{"compound": "Al₂AuCoTl₂", "space_group": "R3̄m", "method": "DFT (PBE)", "cell volume per atom [A^3/atom]": 21.7}
{"compound": "zincblende GaP", "observed": "volume 20.24 Å³/atom (diffraction)", "method": "PET-OMat-S (machine-learned potential)", "cell volume per atom [A^3/atom]": 20.9}